Calculated properties

When C4H12I4N2 in P-1, triclinic (at a pressure of 3 GPa) is calculated with M06-2X, the computed band gap is 4.97 eV.

We ran HISS+SOC on TiNb5NiPt in Pmm2, orthorhombic (+0.75% biaxial strain parallel to (100)) and found that its computed band gap is 0.00 eV.

When GdNbO4 (gadolinium niobate) in I4_1/a, tetragonal (+2.4% biaxial strain parallel to (001)) is calculated with HSE, the computed band gap is 5.44 eV. Experimentally, unstrained GdNbO4 (monoclinic fergusonite, C2/c) has a band gap of 4.93 eV (powder, UV-vis diffuse reflectance).

We ran HISS+SOC on La2Zn5Al3 in P-4m2 (at 3 GPa) and found that its computed band gap is 0.00 eV.

When Co2NiAgAl4 in Pmm2, orthorhombic (fixed Co2NiCuAl4 cell) is calculated with HISS, the computed band gap is 0.00 eV.

When ordered NaSe0.5S0.5 in P6_3mc, hexagonal (-0.8% biaxial strain parallel to (10-10)) is calculated with GW (G0W0 from r2SCAN), the computed band gap is 2.75 eV.

We ran HSE on LaCuAuSn2 in I-4m2 and found that its computed band gap is 0.00 eV.

We ran GGA-PBEsol on LaMn2GeSi in I4mm, tetragonal (+1% biaxial strain parallel to (001)) and found that its computed band gap is 0.00 eV.